* ordered In<sub>0.125</sub>Ga<sub>0.875</sub>As<sub>0.25</sub>Sb<sub>0.75</sub> (P1), neutral Sb monovacancy (site 1 of 6), 32-site supercell, all Δμ = 0 relative to the elemental phases: LDA (remark: doubtful: it includes the strain energy of another functional's geometry) E<sub>form</sub> 3.07 eV
* Ge<sub>2</sub>Si<sub>3</sub>C<sub>2</sub> (R3m): GFN1-xTB (tight binding) electronic density of states near the Fermi level (within about 0.4 eV) 0.151 states/eV per atom
* ilmenite-type ZnGeO<sub>3</sub> (R-3), Mn substituting for Zn, 1 in every 8 substituted: DSH calculated largest energy gap near the Fermi level 4.840 eV, calculated highest occupied to lowest unoccupied eigenvalue gap 4.840 eV, net spin magnetisation per cell 5 μ_B, highest spin magnetic moment among all atomic sites 4.440 μ_B
* cementite-type Fe<sub>3</sub>B: PET-OMat-S (machine-learned potential) formation energy -0.21 eV atom⁻¹
* SnNiRhHf (F-43m), neutral Rh-on-Hf antisite, periodic cell with 32 atoms: r2SCAN electronic density of states near the Fermi level (within about 0.4 eV) 0.661 states/eV per atom
* In<sub>3</sub>IrCa<sub>3</sub>Ge<sub>2</sub>(10-10) surface (P-62m), 19.0 Å thin film: HSE06 WF 3.18 eV
* Ni5O8 (C2/m), (100) surface, 9.0 Å film: HSE06 (remark: not the ground state) highest spin magnetic moment among all atomic sites 1.704 μ_B
* CuMgKS<sub>2</sub> (P-1), As substituting for S, 1 in every 12 substituted: PBEsol (remark: doubtful: it relaxed to a cell whose proportions differ from the given one's by over 8%) net spin magnetisation per cell 1 μ_B, highest spin magnetic moment among all atomic sites 0.185 μ_B
* InLa<sub>4</sub>Ge (P2<sub>1</sub>/m), neutral La self-interstitial, periodic cell with 24 atoms: r2SCAN largest host-atom relaxation distance 1.011 Å
* KPO<sub>2</sub>F<sub>2</sub> (Pnma), Ge substituting for P, 1 in every 4 substituted: PBE0 calculated largest energy gap near the Fermi level 3.725 eV, calculated highest occupied to lowest unoccupied eigenvalue gap 2.842 eV, net spin magnetisation per cell 1 μ_B, highest spin magnetic moment among all atomic sites 0.453 μ_B
* La<sub>6</sub>GeSe<sub>5</sub> (C2/m), S substituting for Se (site 3 of 3), 1 in every 15 substituted: HSE12s electronic density of states near the Fermi level (within about 0.4 eV) 0.390 states/eV per atom
* ordered ZrCuSi<sub>0.75</sub>Ge<sub>0.25</sub>As (I-42m): SOGGA atomic volume 15.7 Å³/atom
* MgSrBa<sub>2</sub>(110) surface (P4mm), 12.0 Å thin film: PBEsol (remark: doubtful) electronic density of states near the Fermi level (within about 0.2 eV) 1.435 states/eV per atom
* Cu5Ge (Cmmm), neutral Cu-on-Ge antisite, 36-atom cell, Ge-rich: PBEsol E<sub>form</sub> 0.14 eV
* SnGe2Si3N8 (Imm2), neutral N vacancy (next to 2 Ge and 2 Si), 28-atom cell: PBEsol (remark: doubtful) net spin magnetisation per cell 0.121 μ_B, highest spin magnetic moment among all atomic sites 0.015 μ_B
* TiNbMo (P3m1), (11-20) surface, 8.9 Å film: PBEsol WF 4.54 eV
* Ag<sub>2</sub>Mg<sub>6</sub>Ba (P4/mmm), neutral Ag monovacancy, periodic cell with 36 atoms: r²SCAN+SOC electronic density of states near the Fermi level (within about 0.4 eV) 0.486 states/eV per atom
* FeAg3F7 (Cmmm), neutral F vacancy (4-fold site), 33-atom cell: r2SCAN (remark: not the ground state) net spin magnetisation per cell 13 μ_B, highest spin magnetic moment among all atomic sites 4.135 μ_B
* Zn2Ga (I4/mmm), Ge substituting for Ga, 1 in 9: optPBE-vdW (remark: doubtful: the cells may differ in a second way, such as a distortion that only some of them made, so their differences needn't come from the stated change) electronic density of states near the Fermi level (within about 0.4 eV) 0.275 states/eV per atom
* GaPt<sub>6</sub>Ba<sub>2</sub>Ge (R-3m), Rb substituting for Ba, 1 in every 6 substituted: PET-OMat-S (machine-learned potential) substitution energy 1.90 eV
* CoFe<sub>2</sub>Mn(11-20) surface (P-6m2), 4.9 Å thin film: HISS electronic density of states near the Fermi level (within about 0.2 eV) 0.184 states/eV per atom, spin polarisation of the electronic states near the Fermi level 47.86 %, highest spin magnetic moment among all atomic sites 4.230 μ_B
* AlTi<sub>3</sub> (P6<sub>3</sub>/mmc): LDA (VWN) calculated highest occupied to lowest unoccupied eigenvalue gap 0.000 eV
* AuAgMg<sub>2</sub>O<sub>4</sub> (Cmmm): r2SCAN (remark: doubtful: two programs disagree under PBEsol) mean nearest-neighbour (NN) distance of gold for a coordination number of 2 2.071 Å
* La4Ti3O12 (R-3), Ba substituting for La (6-fold site), 1 in 12: r2SCAN calculated largest energy gap near the Fermi level 3.500 eV, calculated highest occupied to lowest unoccupied eigenvalue gap 0.000 eV; vs lab value: La4Ti3O12 (R-3): optical gap = 3.9 eV (at an unstated temperature, from a diffuse-reflectance Tauc plot, on a powder)